Computed values

formula  space group  system  method  remark  volume per atom [Å³/atom]  experimental value
ordered Hg0.5Cd0.5C2N2S2  I-4  -  PBEsol  doubtful: two programs disagree under PBEsol  21.4  -
Ba2CN2Br2  C2/m  -  SevenNet-0+D3(BJ) (machine-learned potential)  -  26.8  -
MoAlO4  Cmmm  -  r2SCAN  -  9.9  -
SiGe5  P-4m2  -  HSE06  -  22.4  -
anhydrous copper nitroprusside (FeCuC5N6O)  -  under biaxial strain of -1.2% in the (001) plane  PBEsol  -  18.8  -
NbIrCo2  P4/mmm  -0.8% biaxial strain in the (110) plane  HSE06  -  12.5  -
La3O4Br  P4/mmm  -  AM05  -  19.7  -
Mg2B3  C2/m  -  r2SCAN  -  13.4  -
Pt4GeSi  P4/mmm  -  PBEsol  -  15.9  -
AsSb3STe5  R3m  -  rVV10  -  31.3  -
TiRh2  Cmmm  under biaxial strain of -0.5% in the (001) plane  HSE06  -  14.0  -
ordered CdS0.25Se0.25Te0.5  R3m  under biaxial strain of -0.5% in the (0001) plane  r2SCAN  -  30.8  -
LiZn2AlO4  I-42m  -  HSE06  -  11.0  -
BaSr2MgSi2O8  P-3m1  -  PBEsol+U  -  13.0  -
SrLaAsS  R3m  -  HSE06  -  28.9  -
AlBP2  R3m  under 6 GPa  PET-OMat-S+D3(BJ) (machine-learned potential)  -  14.8  -
SrAlF6  Fm-3m  under biaxial strain of +1.2% in the (001) plane  PET-MAD-S 1.6 (machine-learned potential)  -  18.9  -
GeAs  I4mm  -  LDA  -  19.7  -
In2GaBBi2Sb2  Pmm2  -  HISS  -  29.6  -
GeSbSe3  R-3  uniaxial [1-100] strain of +0.5%  r2SCAN+D3(BJ)  -  26.8  -
Al3B2As5  R3m  +2.4% biaxial strain in the (10-10) plane  MS0  -  20.0  -
HfCoNiGa  Imm2  -  PBEsol  -  13.3  -
TaN  P-62m  at 4 GPa  r2SCAN  -  11.2  TaN (P-62m) at ambient pressure: volume 11.34 Å³/atom (diffraction)
KGaGeS4  I-4  -  r2SCAN+D3(BJ)  -  25.2  -
HfSeH2  R3m  -  HSE06  -  11.9  -
CdMnTe2  Pmm2  -  PBE0  not the ground state  34.0  -
indium monosulfide  R3m  -  r2SCAN+D4  -  26.5  InS (Pnnm): volume 23.29 Å³/atom (diffraction)
Na2ThBr2I4  C2/m  -  r2SCAN  -  44.5  -
CdGa4Sb4Te  R3m  -  PBEsol  -  29.6  -
HgCuSTe  R3m  -  r2SCAN  -  24.9  -
CrB-type yttrium monosilicide  -  uniaxial [010] strain of -1.5%  r2SCAN  -  21.5  -
Na2HfAs2  P-3m1  -  PBEsol  -  22.6  -